Calculated properties

HSE06 gives Li2Mg3Mn2N4 (space group Pmm2) a calculated energy gap of 1.3 eV.
PBE predicts that V3O2N2H (space group P-6m2) has an average volume per atom of 8 Å^3/atom.
diffusion Monte Carlo on cohesion (with LDA's fixed nodes, against r2SCAN+rVV10) gives rubidium iodate (RbIO3) (space group R3m) a DMC correction to E_coh of -0.24 eV atom⁻¹.
r2SCAN+rVV10 predicts that NaNi2BeAs (space group P4/nmm) has a ρ_calc of 5.49 g cm⁻³, an energy above the convex hull of competing phases of 49 meV atom⁻¹, a cohesive energy of 3.97 eV atom⁻¹ and an electronic density of states at the Fermi level N(EF) of 0.43 per eV per atom.
r2SCAN+rVV10 predicts that KC9 (space group C2/m) has a ρ_calc of 1.96 g cm⁻³, an energy above the convex hull of competing phases of 10 meV atom⁻¹, a cohesive energy of 7.06 eV atom⁻¹ and an electronic density of states at the Fermi level N(EF) of 0.24 per eV per atom.
r²SCAN gives Na2Ta4W5H11 (space group P2/m) a magnetic moment per atom of 0.0 μB/atom.
r2SCAN+rVV10 predicts that plumbous oxide (PbO) (space group Pnma) has a ρ_calc of 9.87 g cm⁻³, an energy above the convex hull of competing phases of 35 meV atom⁻¹ and a cohesive energy of 4.21 eV atom⁻¹. Measurements on PbO (phase not stated) find a density of 9.12 g/cm³ (295 K) and a cohesive energy of 661.5 kJ/mol (298 K).
G0W0@HSE06 predicts that Rb4OBr2 (space group I4/mmm) has a minimum direct G0W0 band gap (HSE06 starting point) of 2.98 eV and an excess of the smallest direct quasiparticle bandgap over the fundamental one in one-shot GW from HSE06 of 0.00 eV.
rev-vdW-DF2 predicts that LiBiTe2 (space group R-3m) has a magnetic moment per atom of 0.0 μB/atom.
PBE predicts that Ca2NiOsO6 (space group P2_1/c) has a maximum atomic magnetic moment μ_max of 1.36 μ_B, a μ_0M_s of 0.00 T and a Fermi-level spin polarization magnitude of 100 %. In experiments on it, the saturation moment per atom is 0.048 μB (powder, 5 K, SQUID hysteresis loop to 5 T).
r²SCAN gives hexagonal potassium lithium sulphate a ρ_calc of 2.40 g cm⁻³, an energy above the convex hull of competing phases of -7 meV atom⁻¹ and a cohesive energy of 4.42 eV atom⁻¹. Experiment gives it a density of 2.39 g/cm³ (hexagonal).
r2SCAN+rVV10 predicts that Ca3Ti2Ir2O12 (space group Pm) has a ΔEf of -2.5 eV atom⁻¹.
r2SCAN+rVV10 predicts that In2Ta3Cl9 (space group C2/m) has an average volume per atom of 25 Å^3/atom.
r2SCAN+U gives Ba2MnRhO6 (space group C2/m) a ρ_calc of 6.16 g cm⁻³ and an energy above the convex hull of competing phases of 33 meV atom⁻¹.
r²SCAN predicts that KFeCr2Se4 (space group R-3m) has a maximum atomic magnetic moment μ_max of 3.21 μ_B, a μ_0M_s of 0.21 T, a Fermi-level spin polarization magnitude of 100 % and an energy gain of the FM state over the most stable alternative spin configuration of -20 meV per magnetic atom.
r2SCAN+D4 predicts that (Se5S3)(Br2)2 (space group Cm) has an average volume per atom of 32 Å^3/atom.
r²SCAN predicts that NaScSe2 (space group P21/m) (remark: the crystal is unstable) has a reaction energy for release of solid selenium of 3.43 eV per Se atom.
r2SCANh predicts that SrMgCdP2 (space group P3m1) has a calculated Eg (direct) of 2.08 eV and a ρ_calc of 4.05 g cm⁻³.
HSE06 gives barium hexafluorohafnate (BaHfF6) (space group R-3) a calculated energy gap of 9.8 eV.
r2SCAN+U predicts that CsAgMnO3 (space group Pbcm) has a ΔEf of -1.5 eV atom⁻¹.
r²SCAN predicts that TlRh5S8 (space group C2/m) has a ρ_calc of 6.19 g cm⁻³, an energy above the convex hull of competing phases of 30 meV atom⁻¹ and a cohesive energy of 4.36 eV atom⁻¹.
r²SCAN predicts that KCdAs (space group P4/nmm) has an electronic part of the relative permittivity at the r²SCAN level of 8.47.
PBE gives MoRhP (space group P-62m) a magnetic moment per atom of 0.0 μB/atom.
r2SCAN+rVV10 gives Cs2NiFeO4 (space group Cmc2_1) a ρ_calc of 4.95 g cm⁻³, an energy above the convex hull of competing phases of 44 meV atom⁻¹ and a cohesive energy of 4.41 eV atom⁻¹.
r2SCAN+U predicts that chromium ferrite (Fe2CrO4) (space group Imma) has a maximum atomic magnetic moment μ_max of 3.98 μ_B, a μ_0M_s of 0.31 T and an energy gain of the FM state over the most stable alternative spin configuration of -76.5 meV per magnetic atom. When Fe2CrO4 (spinel, Fd-3m) is measured, the saturation moment per atom is 0.29 μB (approximate).
r2SCAN+rVV10 predicts that Se2S (space group C2) has a ρ_calc of 4.04 g cm⁻³, an energy above the convex hull of competing phases of 35 meV atom⁻¹ and a cohesive energy of 2.79 eV atom⁻¹.
r²SCAN gives KCuMn3S4 (space group Cmme) a ΔEf of -0.9 eV atom⁻¹.
HSE06 gives Cs2Au2ICl5 (space group I4mm) a calculated energy gap of 1.3 eV.
r2SCAN+U predicts that CuMnO2 (space group C2/c) has a magnetic moment per atom of 0.0 μB/atom.
r2SCANh gives SrHgSbH (space group P3m1) a calculated energy gap of 0.9 eV.
PBE gives monocalcium ferrite (CaFe2O4) (space group Cc) a ρ_calc of 3.34 g cm⁻³, an energy above the convex hull of competing phases of -24 meV atom⁻¹ and a cohesive energy of 5.28 eV atom⁻¹. When CaFe2O4 (Pnma) is measured, the density is 4.68 g/cm³.
r2SCANh gives Mg9B2N8 (space group P6_3/mmc) an average volume per atom of 12 Å^3/atom.